Calculated properties

PbMg2ZnTe4 (Pmm2); GLLB-SC; calculated smallest direct gap 2.692 eV
orthorhombic strontium pyroniobate (Sr₂Nb₂O₇) (Cmc2₁), -3% [100] uniaxial strain, lateral dimensions fixed; HSE06; calculated smallest direct gap 4.611 eV [experimental value: unstrained Sr2Nb2O7 (layered perovskite, Cmc21): band gap = 3.9 eV]
post-perovskite magnesium metagermanate (Cmcm), -0.5% biaxial strain parallel to (001); LAK; calculated smallest direct gap 3.752 eV [experimental value: unstrained MgGeO3 (Pbca): optical gap = 5.68 eV (polycrystal, 295 K, diffuse reflectance)]
monoclinic Ga₂S₇Si₂ (C2/m); evGW0@r2SCAN; calculated smallest direct gap 2.774 eV
trigonal Ga₃In₅SSe₇ (P3m1), +1.6% biaxial strain parallel to (0001); PBEsol+D3(BJ); calculated smallest direct gap 0.320 eV
Al5N3As2 (C2); r²SCAN; calculated smallest direct gap 1.648 eV
rhombohedral AlGa₃O₈Zn₂ (R-3m), shear strain of +3.6% between the [1-100] and [0001] directions; HSE06@PBE; calculated smallest direct gap 4.708 eV
trigonal CsF₆GaHg (P312), shear strain of +4.5% between the [11-20] and [1-100] directions; SCAN0; calculated smallest direct gap 6.214 eV
AsF3 (Ama2); GW (G0W0@r2SCAN); calculated smallest direct gap 9.403 eV; optical transition energy (median) 13.67 eV
Cs2TiBr4I2 (C2/m), on the lattice of Rb2TiBr4I2; AM05; calculated smallest direct gap 1.145 eV
monoclinic Ge₆S₃Se₂Te (Cm), (001) in-plane biaxial strain of +2.4%, no out-of-plane cell relaxation; r²SCAN; calculated smallest direct gap 0.425 eV
tetragonal Na₂S₄SnZn (I-42m); HSE06; calculated smallest direct gap 2.638 eV; optical transition energy (median) 7.344 eV [experimental value: Na2S4SnZn (tetragonal, I-4): band gap = 3.1 eV]
Cs2AgBiBr6 (Fm-3m), -1.2% biaxial strain in the (001) plane; LDA; calculated smallest direct gap 2.189 eV [experimental value: Cs2AgBiBr6 (Fm-3m): smallest direct gap = 2.5 eV (film, optical absorption)]
triclinic C₁₀H₁₆N₂S₂ (P-1), under an applied pressure of 1 GPa; DD-RSH-CAM; calculated smallest direct gap 4.766 eV
tetragonal BGa₂InSb₄ (P-4m2); N12-SX; calculated smallest direct gap 0.327 eV
2H β-CCuNS; HSE06; calculated smallest direct gap 3.669 eV; optical transition energy (median) 6.745 eV [experimental value: CCuNS (rhombohedral beta-CCuNS, R3m): smallest direct gap = 3.84 eV (film, UV-vis absorption)]